Benchmark for C5H10Br2O2 (P21/c)

### Volume
| source | value | notes |
|---|---|---|
| r2SCAN+rVV10 | 10.26 Å³/atom | calculated |
| measured | 10.78 Å³/atom | 173 K, diffraction |